At the rev-vdW-DF2 level, TlLa3 [Pm-3m] (-2.4% equibiaxial strain in (001)) shows a D(E) averaged from about 0.2 eV below to about 0.2 eV above EF of 1.250 states/eV per atom and a Fermi velocity averaged over the Fermi surface of 2.936 10⁵ m/s.

According to GGA-PBE, a sheet of HfSSe has a harmonic mean of the directional hole effective masses of 0.219 m0.

At the PW91 level, Zn5CdS6 [P3m1] shows a calculated lowest direct bandgap of 1.690 eV.

Measurements on SiO2 (P3221) find a volume of 12.56 Å³/atom (diffraction). At the non-SCC DFTB (tight binding) level, SiO2 [Pna2_1] shows a mean atomic volume of 14 A^3/atom.